Simulation summary

When t-hafnium oxide (+1.5% isotropic strain within the (001) plane) is calculated with GGA-PBEsol, the lattice strain Δd/d0 of the (001) planes is -0.568 %.
We ran GGA-PBE on thallium (Im-3m, cubic) and found that its bulk modulus is 26 GPa. When Tl (hcp, P63/mmc) is measured, the bulk modulus is 35.9 GPa.
When MnVHf (Imma, orthorhombic) (uniaxial strain ∥ [001]: +2%) is calculated with WC, the density of states within about 0.2 eV of the Fermi energy is 0.655 states/eV per atom, the strain energy is 2.843 meV per atom and the uniaxial tensile stress (negative in compression) is 3.157 GPa.
When Al₅Ni₃ (P4/mmm, tetragonal) (+1% isotropic strain within the (001) plane) is calculated with GGA-PBEsol (remark: doubtful: the k-mesh, or the interpolation on it, may be too coarse), the density of states within about 0.2 eV of the Fermi energy is 0.287 states/eV per atom.
We ran HSE06@PBE on ZnSr₂N₂ (I4/mmm, tetragonal) (-1% isotropic strain within the (001) plane) and found that its theoretical electronic band gap is 1.74 eV.
We ran GFN1-xTB (tight binding) on SnSiGe (Cm, monoclinic) (-0.8% isotropic strain within the (100) plane) and found that its strain energy is 1.240 meV per atom and its average in-plane stress (tensile positive) is -0.976 GPa.
When CsCl-type RuZr is calculated with GGA-PBE, the density of states within about 0.2 eV of the Fermi energy is 0.304 states/eV per atom, the polycrystalline shear modulus in the Voigt-Reuss-Hill approximation is 79.79 GPa, the isotropic Young's modulus in the Voigt–Reuss–Hill (VRH) scheme is 209.0 GPa, the elastic stiffness c11 is 332.3 GPa, the elastic stiffness c12 is 108.2 GPa and the elastic stiffness c44 is 63.40 GPa.
When Cd5S2SeTe2 (I-4m2) (-2.4% uniaxial strain along [001]) is calculated with GGA-PBE, the average transverse strain is 0.958 %.
When hübnerite (manganese tungstate) (+4.5% isotropic strain within the (100) plane) is calculated with GGA-PBEsol, the unit-cell edge length a is 4.543 Å, the cell parameter along the b axis is 5.979 Å, the lattice constant c is 5.200 Å, the density is 7.121 g cm⁻³, the average nearest-neighbour interatomic distance is 1.901 Å and the shortest W–neighbor distance in the first coordination shell is 1.808 Å. In the lab, MnWO4 (P2/c) shows a = 4.83, b = 5.76, c = 4.998 Å (300 K, neutron powder diffraction, on the paper's own axes). In the lab, unstrained MnWO4 (monoclinic, P2/c) shows a density of 7.2 g/cm³ (298 K).
We ran GGA-PBE on Sn₂Cu₃Ni₃ (Pmm2, orthorhombic) (uniaxial strain ∥ [001]: -0.5%) and found that its density of states within about 0.2 eV of the Fermi energy is 0.513 states/eV per atom.
When ZrHfCa₂O₆ (Fm-3m, cubic) (constrained to the Sr₂HfZrO₆ lattice) is calculated with HSE, the theoretical minimum direct band gap is 5.030 eV.
We ran GGA-PBEsol on ordered Ga₀.₇₅Al₀.₂₅P (Cm, monoclinic) (+2% isotropic strain within the (010) plane) and found that its hole effective mass (harmonic mean over directions) is 0.233 m0, its strain energy is 8.720 meV per atom and its average in-plane stress (tensile positive) is 3.498 GPa.
We ran revPBE on WVZr (Imma, orthorhombic) and found that its density of states within about 0.2 eV of the Fermi energy is 1.205 states/eV per atom.
We ran PBE+D3 on cesium oxide (R-3m, rhombohedral) (shear strain of +4.5% between the [0001] and [1-100] directions) and found that its CBM effective mass is 0.34 m0.
When Sr2MnFeO6 (Fm-3m) (at 5 GPa) is calculated with GGA-PBE, the cell volume per atom is 11.1 A^3/atom.
When TaTiC₂ (P4/mmm, tetragonal) is calculated with GGA-PBE, the unit-cell edge length a is 3.125 Å, the lattice constant c is 4.402 Å, the density is 9.768 g cm⁻³ and the average nearest-neighbour interatomic distance is 2.201 Å.